At the PBEsol level, cubic barium tin oxide (Pm-3m, no. 221) (+1% uniaxial strain along [001]) (remark: doubtful) shows a direction-averaged hole mass mh (harmonic mean) of 0.973 m_e.

At the PET-OMat-S (machine-learned potential) level, HgNi4Fe3 (Pmmm, no. 47) (+0.8% biaxial strain in the (001) plane) shows a strain-induced change in total energy of 0.815 meV per atom and a mean in-plane stress σ∥ (positive = tensile) of 1.297 GPa.

At the PET-OMAD-S (machine-learned potential) level, chlorargyrite (silver(I) chloride) (-3% biaxial strain in the (110) plane) shows a volume per atom of 20 A^3/atom. When unstrained AgCl (Fm-3m) is measured, the volume is 21.33 Å³/atom (diffraction).

At the PBE+U level, MnTl5F9 (Pmc21, no. 26) shows a net magnetization of 0.2 μB/atom.

According to PBE0@PBE, B4 zinc(II) oxide has a computed E_gap of 3.3 eV. In the lab, it shows a band gap of 3.2 eV (300 K).

At the PBE+U level, IrGd2Si3 (P6/mmm, no. 191) shows an a of 8.198 Å and a c lattice constant of 4.088 Å.

At the MACE-MPA-0 (machine-learned potential) level, MgZnPb2Sb4 (I-4) shows an elastic stiffness constant C44 of 12.64 GPa.

According to PBE+U, MnZnCsF6 (Imma, no. 74) has a max. atomic spin moment ms of 3.830 μ_B.

According to PET-MAD-S 1.6 (machine-learned potential), NbSi7C8 (P3m1, no. 156) (-1.5% biaxial strain in the (0001) plane) has a strain-induced change in total energy of 7.787 meV per atom and a mean in-plane stress σ∥ (positive = tensile) of -7.830 GPa.

At the PW91 level, rock-salt hafnium mononitride (Fm-3m, no. 225) shows an E_form of -1.8 eV per atom. Experiment gives it a formation enthalpy of -88.2 kcal/mol (B1, 298 K).

At the PBE level, ZrSi3Ge4 (P3m1) shows a density ρ of 4.079 g/cm3, a mean nearest-neighbour distance of 2.455 Å, an a of 3.985 Å, a c lattice constant of 13.80 Å and a mean distance between the zirconium site and the 4 closest atoms of 2.656 Å.

According to PBE, AlInSbAs (R3m, no. 160) (remark: doubtful: the gap is so narrow that the bands may be crossed or inverted) has a computed direct band gap of 0.089 eV.

At the PBE+D3(BJ) level, SnHgSe3 (P3m1, no. 156) shows a volume per atom of 25 A^3/atom.

According to PBE+D3(BJ), GeSSe (P3m1) has a density ρ of 4.892 g/cm3, a mean nearest-neighbour distance of 2.480 Å, an a of 3.506 Å, a c lattice constant of 5.855 Å and a mean distance between the germanium site and the 6 closest atoms of 2.495 Å. Experiment gives GeSSe (α) a density of 4 g/cm³.

At the Stillinger-Weber (force field) level, Cd5HgSe2Te4 (P3m1, no. 156) (remark: without LO-TO splitting) shows an ω_max(Γ) of 237 cm^-1.

According to SCAN, Sn5C4Ge (R3m, no. 160) (at 20 GPa) has a density of states N(E) averaged over approximately EF ± 0.2 eV of 0.172 states/eV per atom.

According to PBEsol, W5GeSi2 (Ima2) (+2.4% biaxial strain in the (100) plane, other dimensions held) has a mean nearest-neighbour distance of 2.558 Å, a shortest center-to-vertex distance in the W coordination polyhedron of 2.474 Å and a longest W bond length in the first coordination shell of 3.350 Å.

According to HSE06, trigonal tellurium (P3121, no. 152) (+1% biaxial strain in the (0001) plane) has a computed direct band gap of 0.717 eV. When unstrained Te (P3121) is measured, the band gap is 0.34 eV (300 K).

At the CHGNet 0.3.0 (machine-learned potential) level, fcc copper shows a volume per atom of 12 A^3/atom. When it is measured, the volume is 11.81 Å³/atom (diffraction).

According to PBEsol, CuIn2P (Cmcm, no. 63) (on the lattice of Na2CuP) has a mean nearest-neighbour distance of 2.580 Å and a mean distance between the indium site and the 13 closest atoms of 3.145 Å.

According to PBE, NaCl-type sodium bromide (+3% uniaxial strain along [001]) (remark: without LO-TO splitting) has an ω_max(Γ) of 134 cm^-1. In the lab, NaBr (Fm-3m) shows a highest zone-centre phonon of 135 cm⁻¹ (film, far-infrared transmission).

At the r2SCAN level, MgNi3Zn3O8 (R-3m) shows a max. atomic spin moment ms of 1.350 μ_B.

According to PBEsol, AlSc3N4 (I4/mmm, no. 139) (remark: without LO-TO splitting) has an ω_max(Γ) of 596 cm^-1.

At the PBEsol level, Zn2SnSe3 (Immm, no. 71) shows a volume per atom of 21 A^3/atom.

According to MACE-MPA-0+D3(BJ) (machine-learned potential), LiCu7O4 (P2/m) has a lowest zone-centre optic mode frequency (negative when imaginary) of 51.55 cm^-1.

According to r2SCAN, PtIrSi2 (Pmn21, no. 31) has a volume per atom of 15 A^3/atom.

At the HSE06@PBE level, AlIn3N4 (C2/m, no. 12) (+2% uniaxial strain along [010], other dimensions held) shows a computed E_gap of 1.2 eV.

At the PBEsol level, GeSi3O8 (P2/m, no. 10) (-1% biaxial strain in the (010) plane) shows an a of 4.205 Å, a cell parameter along the b axis of 2.745 Å, a c lattice constant of 8.435 Å, a density ρ of 4.857 g/cm3, a mean nearest-neighbour distance of 1.788 Å and a shortest center-to-vertex distance in the Ge coordination polyhedron of 1.841 Å.

According to GFN1-xTB (tight binding), rutile titania (at 3 GPa) has a computed E_gap of 1.5 eV. When TiO2 (rutile, P42/mnm) at ambient pressure is measured, the band gap is 3.02 eV (indirect).

At the HSE06@PBE level, rock-salt silver(I) bromide (Fm-3m, no. 225) (at 6 GPa) shows a computed direct band gap of 4.007 eV. As measured, AgBr (phase not stated) at ambient pressure has a smallest direct gap of 4.44 eV (4.2 K, exciton peak plus binding energy, optical absorption).

According to PET-OMat-S+D3(BJ) (machine-learned potential), halite (table salt) (at 2 GPa) has a volume per atom of 20 A^3/atom. In experiments on NaCl (Fm-3m) at ambient pressure, the volume is 21.99 Å³/atom (293 K, diffraction).

According to PBEsol, Ga6PAs5 (P3m1, no. 156) (-2.4% biaxial strain in the (10-10) plane) has a volume per atom of 21 A^3/atom.